Computed values

hafnium niobium germanide (HfNbGe₂) (R-3m) / r2SCAN meta-GGA / cell volume per atom: 19 A^3/atom
A15 Ta₃Au / TM / cell volume per atom: 18 A^3/atom [measured: volume = 17.78 Å³/atom (diffraction)]